DFT results

Q: What does DFT (r2SCAN) give for K4SiGeP4 [I222]?
A: The calculated VBM–CBM gap is 1.33 eV.

Task: estimate the DFT-LDA result for B₂Cl₃I₃ [#174] (at 1 gigapascals) (remark: without LO-TO splitting).
Answer: highest phonon wavenumber at q = 0 (without LO–TO splitting) 929 cm-1

Q: What does DFT (PBEsol) give for VZn₃ [#221]?
A: The volume per atom is 13.3 Å³ per atom.
As measured, it has a volume of 14.24 Å³/atom (diffraction).

Q: What does PET-OMAD-S (machine-learned potential) give for Al2Se5 [I4/m]?
A: The volume per atom is 23.5 Å³ per atom.

Task: estimate the DFT (PBEsol) result for Ag₂Ni₃In [#166].
Answer: lowest q = 0 optical phonon frequency ν_opt (minus sign if imaginary) 49.19 cm-1, ρ_ph(300 K) along c 22.28 micro-ohm cm, electron-phonon coupling constant λ 0.283 and mean free path of electrons at 300 K 5.688 nm

Task: estimate the DFT (PBEsol) result for Mo₂RuNi [#65].
Answer: volume per atom 13.6 Å³ per atom

Q: What does DFT (r2SCAN) give for Au₂Cu₃ [#166]?
A: The E_form is 0.05 eV atom⁻¹.

Task: estimate the LDA (VWN) result for SrLa₃Zn₂ [#123].
Answer: electronic density of states near the Fermi level (within about 0.2 eV) 1.315 states/eV per atom

Q: What does r2SCAN+rVV10 give for TiTa₂C₂ [#71]?
A: The E_form is -0.77 eV atom⁻¹.

Q: What does PET-MAD-S 1.6 (machine-learned potential) give for KHCl₂ [#166]?
A: The K_0 is 13 GPa.

Task: estimate the DFT-LDA result for NiSe₂ [#164] (biaxial ε_∥ = +1.2%, (0001) plane).
Answer: electronic density of states near the Fermi level (within about 0.2 eV) 0.485 states/eV per atom and ⟨v_F⟩ 5.021 10⁵ m/s

Task: estimate the DFT (PBEsol) result for HfCuAg [#107] (remark: without LO-TO splitting).
Answer: highest phonon wavenumber at q = 0 (without LO–TO splitting) 180 cm-1

Q: What does DFT (r2SCAN) give for Ag₂SiTe₃ [#36] (remark: without LO-TO splitting)?
A: The highest phonon wavenumber at q = 0 (without LO–TO splitting) is 366 cm-1.

Q: What does DFT (r2SCAN) give for GeSb2Se2Te2 [R-3m] (-2% biaxial strain in the (10-10) plane)?
A: The lowest q = 0 optical phonon frequency ν_opt (minus sign if imaginary) is -71.52 cm-1.

Task: estimate the DFT (r2SCAN) result for LiCu2BiS4 [I-42m] (-1.5% biaxial strain in the (001) plane) (remark: without LO-TO splitting).
Answer: highest phonon wavenumber at q = 0 (without LO–TO splitting) 424 cm-1

Q: What does B1WC give for AlPS₂Se₂ [#5]?
A: The calculated VBM–CBM gap is 2.79 eV.